Calculated properties

[optB86b-vdW] cubic MgY₃N [Pm3̄m, cubic], +3% biaxial strain in the (001) plane, other dimensions held (remark: doubtful: the average over energy may be far from the value at the Fermi level itself, and can even change the other way): electronic DOS in a window of about ±0.2 eV centered on the Fermi energy = 1.053 states/eV per atom
[GGA-PBEsol] ZrTa2MoB4 [Pmm2] (remark: without LO-TO splitting): highest optical phonon frequency at Γ = 694 1/cm
[GGA-PBEsol] hexagonal AuZn₅ [P6̄2m, hexagonal]: electronic DOS in a window of about ±0.2 eV centered on the Fermi energy = 0.173 states/eV per atom
[GGA-PBEsol] tetragonal Pd₂AuIn [P4/mmm, tetragonal] (remark: doubtful): mean magnitude of the group velocity on the Fermi surface = 5.662 10⁵ m/s
[rev-vdW-DF2] trigonal LaAg₂InO₄ [P3̄m1, trigonal]: heat of formation = -1.68 eV atom⁻¹
[SOGGA11] tetragonal CaSnTe₂ [P4/mmm, tetragonal], -3% biaxial strain in the (001) plane: theoretical band-gap energy = 0.00 eV
[GGA-PBEsol] monoclinic MgCuZn [Pm, monoclinic]: volume = 14.7 A^3/atom
[GGA-PBEsol] orthorhombic Au₂Cu [Immm, orthorhombic], on the lattice of Au2Ag (remark: without LO-TO splitting): highest optical phonon frequency at Γ = 117 1/cm
[MGGAC] tetragonal Rb₂CdF₄ [I4/mmm, tetragonal], +1.6% biaxial strain in the (001) plane: theoretical band-gap energy = 5.15 eV
[r²SCAN+SOC] trigonal Nb₃C₂ [P3̄m1, trigonal]: electronic DOS in a window of about ±0.2 eV centered on the Fermi energy = 0.517 states/eV per atom
[GGA-PBEsol] cubic LaAu₃B [Pm3̄m, cubic]: electronic DOS in a window of about ±0.2 eV centered on the Fermi energy = 0.441 states/eV per atom, Voigt–Reuss–Hill shear modulus = 20.07 GPa, Young's modulus (Voigt–Reuss–Hill average) = 57.22 GPa, elastic constant C11 = 187.7 GPa, elastic constant C12 = 97.35 GPa, elastic constant C44 = 10.84 GPa
[r²SCAN] orthorhombic Ga₄PAsSb₂ [Pmm2, orthorhombic]: directionally averaged hole effective mass (harmonic mean) = 0.100 m0
[PET-OMat-S (machine-learned potential)] GeSn2Te3 [C2/m]: largest normal-mode wavenumber at the simulation cell's Brillouin-zone center = 141.2 1/cm
[rVV10] tetragonal CaHg₂Zn₂Se₅ [I4̄m2, tetragonal]: heat of formation = -0.64 eV atom⁻¹
[r²SCAN] orthorhombic ordered Sc₀.₇₅Ga₀.₂₅N [Pmmm, orthorhombic], +2.4% biaxial strain in the (010) plane: lattice parameter a = 3.221 angstrom, cell length b = 4.415 angstrom, length of lattice vector c = 6.395 angstrom, crystallographic density D_x = 4.758 g/cc, nearest-neighbor distance averaged over all atoms = 2.208 angstrom, minimum distance from Sc to its nearest neighbors = 2.208 angstrom
[r²SCAN] pyrochlore Lu₂V₂O₇ [Fd3̄m, cubic], at 3 GPa: lattice parameter a = 9.855 angstrom, crystallographic density D_x = 7.826 g/cc, nearest-neighbor distance averaged over all atoms = 1.979 angstrom, minimum distance from Lu to its nearest neighbors = 2.134 angstrom, longest center-to-vertex distance in the Lu coordination polyhedron = 2.134 angstrom, relative volume variation = -1.329 % [experimental value: Lu2V2O7 (Fd-3m) at ambient pressure: a = 9.937 Å (powder XRD)]